| Formula | Space group | System | Theory | Remark | Result | measured |
|---|---|---|---|---|---|---|
| (110) LiNaSe surface | F-43m | d_slab = 18.4 Å | HSE06@PBE | doubtful: the cells may differ in a second way, such as a distortion that only some of them made, so their differences needn't come from the stated change | ionization potential 5.09 eV | - |
| IrNa2O3 | C2/m | - | PBE | - | N(E) within ~0.4 eV of EF 0.453 states/eV per atom; spin polarisation near the Fermi level -45.39 %; maximum spin magnetic moment on a single atom 0.625 Bohr magnetons | ordered moment 0.22 μB (single crystal, for Ir, single-crystal neutron diffraction) |
| Sc5InN6 | C2/m | - | PBE | without LO-TO splitting | highest Γ-point phonon frequency 607 cm^-1 | - |
| Li3Ga2 | R-3m | (0001) surface, 18.4 Å film | r2SCAN | - | workfunction 4.33 eV | - |
| (001) TaAgS3 surface | Pnma | d_slab = 6.1 Å | HSE06@PBE | - | ionization potential 6.25 eV | - |
| (11-20) Al2Ru4NbTi surface | R-3m | d_slab = 4.3 Å | r2SCAN | - | workfunction 4.60 eV | - |
| (100) SnNiAg2 surface | Pmn2_1 | d_slab = 6.8 Å | r2SCAN | - | surface formation energy 0.87 J m⁻² | - |
| V2ON | P4/mmm | - | PBEsol+U | - | volume per atom 8.7 Å³ per atom | - |
| Al2Ga2GeO8 | C2/m | Va_O^0 (next to 1 Ga and 2 Ge), supercell of 26 atoms | PBEsol | - | average outward displacement of the defect's nearest neighbors -0.107 angstrom; maximum atomic displacement in the host lattice 0.317 angstrom | - |
| BiSb3SeTe5 | Cm | - | PBE+D3(BJ) | - | lattice constant a 7.382 angstrom; cell parameter along the b axis 4.262 angstrom; lattice constant c 19.88 angstrom | - |
| (11-20) ordered Ga0.75Al0.25As surface | P3m1 | d_slab = 4.1 Å | PBEsol | doubtful: it includes the strain energy of another functional's geometry | surface formation energy 0.58 J m⁻² | - |
| FeMnTe2 | P-3m1 | - | LDA | doubtful: it includes the strain energy of another functional's geometry | E_f 0.04 eV per atom | - |
| Ta5ZrC6 | P-3m1 | C_i^0, 36 atoms per supercell, pure elements as reference | MACE-MPA-0 (machine-learned potential) | - | E_f 4.11 eV | - |
| rock-salt NaCl | Fm-3m | (001) surface, 11.2 Å film | PBE0@PBE | - | computed energy gap 7.13 eV | bulk NaCl (Fm-3m): band gap 8.5 eV |
| ordered In0.25Ga0.75Sb | R3m | Se_Sb (site 2 of 4), 1 out of 16 | PBE | - | lattice constant a 4.482 angstrom; lattice constant c 43.62 angstrom; ⟨d⟩ from the doped site to its 4 NNs 2.697 angstrom; ΔV/V (per-atom volumes) -0.050 % | - |
| Sn3TiS7Se | - | Va_Sn^0 (next to 5 S and 1 Se) in a sheet, supercell of 36 atoms | SCAN | doubtful | ionization potential 6.10 eV | - |
| InSb3Te6 | Pm | sheet, 1 layer | PBE+D3(BJ) | - | cleavage energy 0.47 J m⁻² | - |
| C15 Cr2Nb | Fd-3m | Ti_Nb, 1 out of 8 | AM05 | doubtful: it includes the strain energy of another functional's geometry | substitutional energy -0.37 eV | - |
| GaAl4 | - | (001) film, about 12 Å thick ({311} on the underlying cubic axes), with In for the outermost Al | PBEsol | doubtful | N(E) within ~0.2 eV of EF 0.344 states/eV per atom | - |
| La2O3 | P-3m1 | biaxially strained by -1% in the (0001) plane | PBE0@PBE | - | computed maximum bandgap in the neighbourhood of the Fermi energy 6.422 eV; computed electronic gap between occupied and empty levels 6.422 eV | unstrained La2O3 (P-3m1): band gap 5.4 eV (single crystal, optical absorption edge) |
| (100) Mg6SiSnGe surface | Imm2 | d_slab = 6.9 Å | PBEsol | - | workfunction 4.17 eV | - |
| MoTiSe4 | P-6m2 | vanadium on the Mo site, 1 out of 4 | r2SCAN+D3(BJ) | - | N(E) within ~0.4 eV of EF 0.389 states/eV per atom | - |
| ZnK4PAs | R3m | - | HSE06@PBE | - | computed maximum bandgap in the neighbourhood of the Fermi energy 1.464 eV; computed electronic gap between occupied and empty levels 1.464 eV | - |
| MoZrS4 | P-6m2 | S_Mo^0, 24 atoms per supercell, pure elements as reference | rev-vdW-DF2 | - | E_f 4.63 eV | - |
| (10-10) AlTi surface | P-3m1 | d_slab = 7.7 Å | PBEsol | - | N(E) within ~0.2 eV of EF 1.107 states/eV per atom | - |
| Al2Ga2N3As | Cm | N_i^0, 32 atoms per supercell, pure elements as reference | PET-MAD-S 1.6 (machine-learned potential) | - | E_f 2.10 eV | - |
| (11-20) CuPt-type GaAs0.5Sb0.5 surface | - | d_slab = 10.4 Å | r2SCAN | - | conduction band minimum below the vacuum level 4.12 eV | - |
| (010) beta-Ga2Se3 surface | - | d_slab = 11.7 Å | HSE06@PBE | - | conduction band minimum below the vacuum level 3.77 eV | - |
| (111) Cu3Au-type Ni3Mn surface | - | d_slab = 6.1 Å | PBEsol | - | N(E) within ~0.2 eV of EF 1.377 states/eV per atom; spin polarisation near the Fermi level -26.03 %; maximum spin magnetic moment on a single atom 3.376 Bohr magnetons | - |
| WMoC2 | P-3m1 | - | LDA | - | N(E) within ~0.4 eV of EF 0.308 states/eV per atom | - |
| (100) In3P2As surface | I-4m2 | d_slab = 4.3 Å | PBE+D3(BJ) | doubtful: it includes the strain energy of another functional's geometry | surface formation energy 0.62 J m⁻² | - |
| Ti2CN | P4/mmm | - | PBE | - | lattice constant a 3.031 angstrom; lattice constant c 4.288 angstrom | - |